Simulation summary

MnRh2Ga2Al2 [R-3m], (01-15) surface by DFT (r2SCAN) (remark: on (01−15), with the saddle 0.28 eV below the gas) => kinetic barrier to dissociative adsorption of H2 gas with the r2SCAN meta-GGA 0 eV
monoclinic erbium monosilicate [No. 15] by DFT (r2SCAN) => mean atomic volume 12.5 Å³/atom [experiment: Er2SiO5 (P21/c): volume = 12.28 Å³/atom (diffraction)]
rhombohedral CoPt2Cu [No. 166] by DFT (r2SCAN) => magnetic moment per atom 0.61 μB per atom
trigonal Li5GeS2 [No. 164] by r2SCANh => mean atomic volume 15.9 Å³/atom
LiAlTa2WO10 [P-421m] by hybrid DFT (HSE06) => theoretical energy band gap 4.38 eV
monoclinic Rb2GdLuO4 [No. 10] by r2SCAN+U ΔSCF, scaled to measurement => est. first 4f-to-5d transition energy of Ce(III) in absorption 2.20 eV
cubic Tm4Ir3Pt9 [No. 221] by BEEF-vdW => mass per unit volume 18.16 g/cm^3, E_compound − E_competing phases 47 meV/atom, DOS at EF 0.86 per eV per atom
Li6Rh4Pt8Ge3Si3 [C2/m], (100) surface by DFT (r2SCAN) (remark: on (100), C next to Pt, O to Li and Si) => r2SCAN activation energy for dissociation of adsorbed CO2 0.52 eV